Calculated properties

We ran DFT (PBEsol) on AgTl3Te2 (space group No. 14) and found that its formation energy is -0.21 eV/atom. Experimentally, it has a formation enthalpy of -149 kJ/mol (at 298 K, by electromotive force measurements).
We ran r2SCAN+SOC on Zr2Ti3Ge4 (space group P21/c) (remark: doubtful: it includes the strain energy of another functional's geometry) and found that its formation energy is -0.90 eV/atom.
When Ta2Re5 (space group C2/m) is calculated with AM05 (remark: doubtful: it includes the strain energy of another functional's geometry), the formation energy is -0.03 eV/atom.
When Y3Ni2Si2 (space group Immm) is calculated with r2SCAN+rVV10, the formation energy is -0.74 eV/atom.
We ran r2SCAN+SOC on LaYSc2Zn2In2 (space group No. 115) and found that its formation energy is -0.41 eV/atom.
We ran vdW-DF2 on Rh4InSn6 (space group No. 121) (remark: doubtful: it includes the strain energy of another functional's geometry) and found that its formation energy is -0.11 eV/atom.
When SrPt2In2 (space group No. 12) is calculated with r2SCAN+SOC, the formation energy is -0.75 eV/atom.
We ran DFT (PBEsol) on Y4Ni2Si3Ge (space group No. 8) and found that its formation energy is -0.89 eV/atom.
When KGeH3 (space group P21/m) is calculated with r2SCAN meta-GGA, the formation energy is -0.18 eV/atom.
We ran HSE06 hybrid DFT on Mn4CuAl5 (space group P4/mmm) (remark: doubtful: it includes the strain energy of another functional's geometry) and found that its formation energy is -0.04 eV/atom.
We ran MACE-MPA-0 (machine-learned potential) on CoNi4Cu3 (space group No. 156) and found that its formation energy is 0.04 eV/atom.
We ran r2SCAN+SOC on SrCaAg3 (space group Cmcm) (remark: doubtful: it includes the strain energy of another functional's geometry) and found that its formation energy is -0.28 eV/atom.
We ran DFT (PBEsol) on VSe (space group No. 62) and found that its formation energy is -0.65 eV/atom.
When Sc2FeRuCo4C2 (space group No. 139) is calculated with MACE-MPA-0 (machine-learned potential), the formation energy is -0.27 eV/atom.
We ran DFT-LDA on Hf2Al (space group No. 194) and found that its formation energy is -0.29 eV/atom.
We ran rev-vdW-DF2 on HfZr2S3Se3 (space group No. 8) and found that its formation energy is -1.54 eV/atom.
We ran r2SCAN+rVV10 on VNi3 (space group No. 194) and found that its formation energy is -0.21 eV/atom.
When VB2F8 (space group No. 12) is calculated with rMS-RPBEl (remark: doubtful: it includes the strain energy of another functional's geometry), the formation energy is -2.56 eV/atom.
When WCoGe2Si2 (space group No. 123) is calculated with DFT (PBEsol), the formation energy is -0.13 eV/atom.
We ran HSE06 hybrid DFT on Ca2ScPd3 (space group P4/mmm) (remark: doubtful: it includes the strain energy of another functional's geometry) and found that its formation energy is -0.85 eV/atom.
We ran MS0 on Hf2NbMoC4 (space group No. 160) (remark: doubtful: it includes the strain energy of another functional's geometry) and found that its formation energy is -0.54 eV/atom.
We ran revTPSS on CrSb3Se4S4 (space group No. 12) (remark: doubtful: it includes the strain energy of another functional's geometry) and found that its formation energy is -0.30 eV/atom.
When In2Ga6AsPBi6 (space group No. 44) is calculated with PET-OMat-S (machine-learned potential), the formation energy is -0.02 eV/atom.
When LaGa2Ge2 (space group No. 164) is calculated with HSE06 hybrid DFT (remark: doubtful: it includes the strain energy of another functional's geometry), the formation energy is -0.48 eV/atom.